DFT results

At the r2SCAN level, trigonal Ag7Ga2 (#164) (+2% uniaxial strain along [0001]) shows a cell volume per atom of 17.2 Å³/atom. According to MACE-MPA-0 (machine-learned potential), In2Ge2O7 (P43212) has a cell volume per atom of 12.6 Å³/atom. In experiments on In2Ge2O7 (C2/m), the volume is 12.54 Å³/atom (diffraction). At the r2SCAN level, triclinic PdInF6 (#2) (+1.2% uniaxial strain along [100]) shows a cell volume per atom of 13.7 Å³/atom. At the r2SCAN level, TiZnAl (P63/mmc) (+1% uniaxial strain along [1-100]) shows a cell volume per atom of 15.4 Å³/atom. According to r2SCAN, monoclinic Mn2Co2Al7 (#12) (+2% biaxial strain in the (001) plane) has a cell volume per atom of 14.0 Å³/atom. According to rev-vdW-DF2, trigonal VPt2Se3Te3 (#156) has a cell volume per atom of 23.1 Å³/atom. According to r2SCAN+rVV10, Pb4SnSe2Te3 (I4mm) has a cell volume per atom of 31.7 Å³/atom. At the PBEsol level, tetragonal Hf3Ti3Ni4Zn2 (#139) (I4/mmm order with 100% unlike pairs) shows a cell volume per atom of 14.9 Å³/atom. According to AM05, α-caesium lead chloride has a cell volume per atom of 36.4 Å³/atom. In the lab, it shows a volume of 35.22 Å³/atom (diffraction). At the PET-OMat-S (machine-learned potential) level, monoclinic Ag5Se2Cl (#12) shows a cell volume per atom of 22.1 Å³/atom. According to r2SCAN+D3(BJ), tetragonal elemental sulfur (#139) has a cell volume per atom of 22.3 Å³/atom. In experiments on S (Fddd), the volume is 25.52 Å³/atom (diffraction). At the PBEsol level, rhombohedral Zr2Mn3In (#166) (at 5 GPa) shows a cell volume per atom of 15.1 Å³/atom.